First-principles data

Nb4CrN5 (I4/m), (001) surface, 6.5 Å film
functional: DFT (r2SCAN)
calculated band gap: 0.0 eV

cubic FeRhCoGa (F-43m, #216), (110)-oriented surface, 6.2 Å thick
functional: HISS
calculated band gap: 0.0 eV

tetragonal Fe5PtPd3Ni (P4mm, #99), (110)-oriented surface, 5.6 Å thick
functional: HSE03
calculated band gap: 0.0 eV

LaY5P2As4 (C2/m)
functional: hybrid DFT (HSE06)
calculated band gap: 0.0 eV

hexagonal Ca3InN3 (P63/m, #176), (0001)-oriented surface, 10.0 Å thick
functional: hybrid DFT (HSE06)
calculated band gap: 1.7 eV

Zr2BN (Cmcm), (001) surface, 12.7 Å film
functional: hybrid DFT (HSE06)
calculated band gap: 0.0 eV

orthorhombic Sc2BiSbO8 (Cmmm, #65), (100)-oriented surface, 10.0 Å thick
functional: HISS
remark: doubtful: the run may have ended in a false, metastable or unconverged electronic or spin state
calculated band gap: 0.0 eV

hexagonal tungsten telluride (WTe2) (P-6m2, #187), sheet, 3-layer
functional: HISS+SOC
calculated band gap: 1.0 eV
experiment: WTe2 (1T' monolayer, Pmn21): band gap = 0.06 eV (monolayer, film, doped, ARPES)

BaSn2Ge (I-42m)
functional: DFT (PBEsol)
calculated band gap: 0.0 eV

tetragonal FeRhAl2 (P4/mmm, #123), (110)-oriented surface, 4.1 Å thick
functional: BEEF-vdW
calculated band gap: 0.0 eV

IrPd3 (I4/mmm), (100) surface, 3.9 Å film
functional: hybrid DFT (HSE06)
calculated band gap: 0.0 eV

monoclinic V8AlGe2 (C2/m, #12), (100)-oriented surface, 10.8 Å thick
functional: hybrid DFT (HSE06)
calculated band gap: 0.0 eV

tetragonal NbIr4Al5 (P4/mmm, #123), (101)-oriented surface, 8.7 Å thick
functional: DFT (PBEsol)
calculated band gap: 0.0 eV

tetragonal La5In3 (I4/mcm, #140), (101)-oriented surface, 5.5 Å thick
functional: HISS
calculated band gap: 0.0 eV

CdAt2 (R-3m), sheet, 1 layer
functional: rVV10
calculated band gap: 1.7 eV

iron diboride (FeB2), (10-10) film, ≈10 Å thick, Fe → Co substitution at the outermost Fe sites
functional: DFT (r2SCAN)
calculated band gap: 0.0 eV

monoclinic potassium dititanate (K2Ti2O5) (C2/m, #12), (010)-oriented surface, 3.8 Å thick
functional: DFT (r2SCAN)
calculated band gap: 4.0 eV

LaRhGa, (10-10) film, film thickness ~12 Å, plane indexed on the ordered lattice
functional: HSE12s
calculated band gap: 0.0 eV

Tl2HfCl4I2 (C2/m)
functional: DFT (r2SCAN)
calculated band gap: 3.2 eV

Li2MgZrS4 (P2/m)
functional: DD-r2SCANH
calculated band gap: 2.0 eV

tetragonal Ti5Rh4Pt (P4/mmm, #123), (101)-oriented surface, 11.4 Å thick
functional: OFR2
calculated band gap: 0.0 eV

tetragonal Cu2PdCo4Pt (P4/mmm, #123)
functional: PBEsol+DMFT
calculated band gap: 0.0 eV

monoclinic Rb2HOCl (P21/m, #11), (010)-oriented surface, 4.4 Å thick
functional: HSE12s
calculated band gap: 4.7 eV

orthorhombic ordered Sn0.6Si0.4 (Imm2, #44)
functional: hybrid DFT (HSE06)
calculated band gap: 0.0 eV